Calculated properties

We ran r2SCAN0 on perovskite rubidium manganese fluoride ((001)-plane biaxial strain: +2%) and found that its magnetic moment per atom is 0.0 μB per atom.
When ordered Mg0.2Zn0.8S [I-4m2, no. 119] is calculated with DFT-PBEsol, the computed E_g (direct) is 1.975 eV.
We ran DFT-PBEsol on PdNiGeSi [P4mm] and found that its computed energy band gap is 0.0 eV.
When zirconium tantalum silicide (ZrTaSi2) [Pmmm, no. 47] is calculated with MACE-MPA-0 (machine-learned potential), the formation energy from the elements is -0.3 eV/atom.
We ran DFT-PBEsol on zirconium tin telluride (ZrSnTe4) [Cmmm, no. 65] and found that its average DOS within approximately ±0.2 eV of the Fermi level is 0.548 states/eV per atom.
When unstrained LaScO3 (Pnma) is measured, the volume is 13.31 Å³/atom (diffraction). We ran PET-OMat-S (machine-learned potential) on orthorhombic lanthanum scandate [Pnma, no. 62] ((001)-plane biaxial strain: -2%) and found that its mean atomic volume is 13 Å3/atom.
When Ti7Cu3Al4 [P4mm] is calculated with MACE-MPA-0 (machine-learned potential), the K_0 is 124 GPa.
When the Au-Cu-In compound AuCu4In3 [P-6m2, no. 187] is calculated with DFT-PBEsol, the formation energy from the elements is 0.2 eV/atom.
We ran DFT-PBEsol on Zr3Si3N8 [Pm] (on the lattice of Ge3Si3N8) and found that its computed E_g (direct) is 1.945 eV.
When the Ga-Sn compound GaSn [P63/mmc, no. 194] is calculated with DFT-PBE, the mean atomic volume is 25 Å3/atom.
We ran rev-vdW-DF2 on ordered W0.5Mo0.5Te2 [P-6m2, no. 187] ((0001) in-plane biaxial strain of +1.5%, no out-of-plane cell relaxation) (remark: doubtful) and found that its electron band mass is 0.80 m0.
We ran GFN1-xTB (tight binding) on a two-dimensional crystal of ZrPtS2Se2 (uniaxial strain of +3% in the sheet plane, transverse to the shortest primitive vector) and found that its computed E_g (direct) is 0.776 eV.
We ran Stillinger-Weber (force field) on a two-dimensional crystal of ordered WSe0.5Te1.5 and found that its lowest optical phonon frequency at Γ (imaginary shown as negative) is 91.48 1/cm.
We ran PET-OMat-S (machine-learned potential) on NiSi2 [Fm-3m] (+1.2% uniaxial strain along [001]) and found that its lowest optical phonon frequency at Γ (imaginary shown as negative) is 280.1 1/cm.
When tetragonal CsO2 [I4/mmm] is calculated with DFT-r2SCAN, the average DOS within approximately ±0.2 eV of the Fermi level is 2.190 states/eV per atom and the Fermi-surface average of v_F is 0.893 10⁵ m/s.
When a two-dimensional crystal of calcium chloride (uniaxial strain of +3% in the sheet plane, transverse to the shortest primitive vector) is calculated with HSE06@PBE, the computed E_g (direct) is 7.647 eV.
We ran DFT-PBE on Ni8As6BiSb [Fmm2, no. 42] (uniaxial [001] strain of +3%, laterally clamped) and found that its average DOS within approximately ±0.4 eV of the Fermi level is 0.638 states/eV per atom, its E_strain is 6.726 meV per atom and its σ_uniaxial (tensile > 0) is 4.489 GPa.
In the lab, SrHfO3 (Pnma) shows a band gap of 6.1 eV (film, spectroscopic ellipsometry). We ran WC on cubic strontium hafnate and found that its computed E_g (direct) is 3.904 eV.
We ran PET-MAD-S 1.6 (machine-learned potential) on CsKY2Cd2N4 [I-42m, no. 121] ((001)-plane biaxial strain: +1.6%) and found that its E_strain is 5.109 meV per atom and its mean in-plane stress (negative in compression) is 2.092 GPa.
Experimentally, Ga2AlN3 (alloy, P63mc) has a band gap of 4.09 eV (film, photoluminescence peak). When gallium aluminum nitride (Ga2AlN3) [R3, no. 146] is calculated with HSE03, the computed energy band gap is 3.5 eV.
As measured, GeBi4Te7 (P-3m1) has a = 4.36 Å (GeSb4Te7 type, trigonal) and a density of 7.638 g/cm³ (trigonal, calculated from lattice parameters). We ran rev-vdW-DF2 on GeBi4Te7 [P-3m1, no. 164] and found that its lattice constant a is 4.390 Å, its lattice parameter c is 23.98 Å, its density is 7.476 g cm⁻³ and its mean nearest-neighbor separation is 3.083 Å.
As measured, HgTe (F-43m) has a volume of 33.85 Å³/atom (diffraction). When mercury telluride [P63/mmc, no. 194] is calculated with PET-MAD-S 1.6 (machine-learned potential) (remark: doubtful: it relaxed to a cell whose proportions differ from the given one's by over 8%), the mean atomic volume is 36 Å3/atom.
When MgCdHfGeO6 [R3, no. 146] is calculated with DFT-PBE (remark: doubtful: it includes the strain energy of another functional's geometry), the formation energy from the elements is -2.2 eV/atom.
We ran PET-OMat-S+D3(BJ) (machine-learned potential) on barium strontium titanium oxide (Ba2SrTi3O9) [P4mm, no. 99] ((001)-plane biaxial strain: +1.6%) and found that its E_strain is 5.722 meV per atom and its mean in-plane stress (negative in compression) is 4.459 GPa.